compound; space group; case; theory; remark; result; expt.
CuBS2; I-42d; Sb substituting for Cu, 1 in 8; HISS; doubtful; calculated max. energy gap near E_F 1.142 eV; undoped CuBS2 (I-42d): band gap 3.61 eV (powder, UV-Vis diffuse reflectance)
Zn₄SiGe₃O₁₂; Cm, No. 8; -; PBEsol0; -; calculated band gap 5.29 eV; -
Pb₃SnS₂Se₂; P4/mmm, No. 123; (110) face, t_film = 14.9 Å; r2SCAN meta-GGA; -; "average distance from each atom to its closest neighbor 2.852 angstrom; film thickness t from the outermost nuclear positions 12.08 angstrom; shortest interatomic distance d_min 2.780 angstrom"; -
barium nickel oxide (Ba₆Ni₅O₁₅); R32, No. 155; As dopant on a Ni site (As_Ni) (site 2 of 3), site fraction 1/5; r²SCAN+rVV10; -; "total magnetization of the cell 3 Bohr magnetons; maximum spin magnetic moment on a single atom 1.608 Bohr magnetons"; -
Ba4ZnO; Cmcm; (100) surface, 10.2 Å film; r2SCAN meta-GGA; -; density of electronic states g(E) within roughly 0.2 eV on either side of the Fermi level 0.868 states/eV per atom; -
Ti-Cr compound TiCr₂; -; (10-10)-oriented slab, about 8 Å thick, with molybdenum in place of the outermost chromium; GGA-PBEsol; -; calculated band gap 0.00 eV; -
tantalum manganese sulfide (TaMn₂S₆); C2/m, No. 12; neutral missing Mn atom (v_Mn), 27-atom host supercell, chemical potentials taken from the elemental phases; rVV10; -; formation enthalpy 3.22 eV; -
La3TiAlS7; P63; Br substituting for S (site 3 of 3), 1 in 14; OFR2; -; "density of electronic states g(E) within roughly 0.4 eV on either side of the Fermi level 0.160 states/eV per atom; total magnetization of the cell 4.999 Bohr magnetons; maximum spin magnetic moment on a single atom 1.423 Bohr magnetons"; -
Ca-Ag-Sn compound CaAg₂Sn; Pmmn, No. 59; -; HSE06 hybrid DFT; -; calculated band gap 0.00 eV; -
Cd4GeSiO8; P2/m; neutral Si-on-Cd antisite (site 1 of 2), 28-atom cell, from the pure elements; r2SCAN meta-GGA; -; formation enthalpy 0.68 eV; -
Ni-Cu-In compound NiCuIn₃; P3m1, No. 156; -; HSE06 hybrid DFT; -; density of electronic states g(E) within roughly 0.4 eV on either side of the Fermi level 0.200 states/eV per atom; -
CuInSTe; Cc, No. 9; (010) face, t_film = 8.2 Å; GGA-PBEsol; -; calculated band gap 0.86 eV; -
Ti3AlC; R-3m; Se substituting for C, 1 in 7; SG4; doubtful: it includes the strain energy of another functional's geometry; substitution energy E_sub 2.83 eV; -
magnesium oxide (MgO); -; -; r2SCAN meta-GGA; -; unit-cell edge length a 4.195 angstrom; a = 4.21 Å (face-centered cubic, single crystal)
Rb2MnCu2Te4; -; (110) film, about 8 Å thick (on the ordered crystal's own axes), with Se for the outermost Te; DFT-LDA; -; net magnetization 0.33 μ_B/atom; -
BaPtTe; P63/mmc; (11-20) surface, 9.2 Å film; r2SCAN meta-GGA; -; "average distance from each atom to its closest neighbor 2.819 angstrom; film thickness t from the outermost nuclear positions 8.858 angstrom; shortest interatomic distance d_min 2.599 angstrom"; -
Co-Pt-Ni compound Co₂PtNi₈; C2/m, No. 12; (001) face, t_film = 10.7 Å; vdW-DF-C09; doubtful: it includes the strain energy of another functional's geometry; surface energy 3.52 J m-2; -
L12 ZrAl₃; -; -; DFT-LDA; -; "density of electronic states g(E) within roughly 0.2 eV on either side of the Fermi level 0.461 states/eV per atom; Fermi velocity averaged over the Fermi surface 7.073 10⁵ m/s"; -
Zr-Ni-Ga compound ZrNi₂Ga; -; (110)-oriented slab, about 8 Å thick, with germanium in place of the outermost gallium; GGA-PBEsol; -; "average distance from each atom to its closest neighbor 2.514 angstrom; vertical height h between the lowest and highest atoms 6.839 angstrom; nearest-neighbor distance between a substituted site and the rest of the film 2.488 angstrom"; -
Al₄P₃N; Pm-3m, No. 221; -; HSEsol; -; calculated band gap 0.00 eV; -
BaCrO4; I41/amd; (100) surface, 11.7 Å film; vdW-DF3-opt2; doubtful: it includes the strain energy of another functional's geometry; surface energy 0.33 J m-2; -
titanium niobium silicide (TiNb₂Si₂); P4/mbm, No. 127; -; rev-vdW-DF2; -; density of electronic states g(E) within roughly 0.4 eV on either side of the Fermi level 0.388 states/eV per atom; -
CuAu-type NbIr; -; (101) face, t_film = 4.6 Å; HISS; doubtful: it includes the strain energy of another functional's geometry; surface energy 2.46 J m-2; -
Au-Ag compound AuAg₂; I4/mmm, No. 139; -; HSE06 hybrid DFT; -; density of electronic states g(E) within roughly 0.4 eV on either side of the Fermi level 0.247 states/eV per atom; -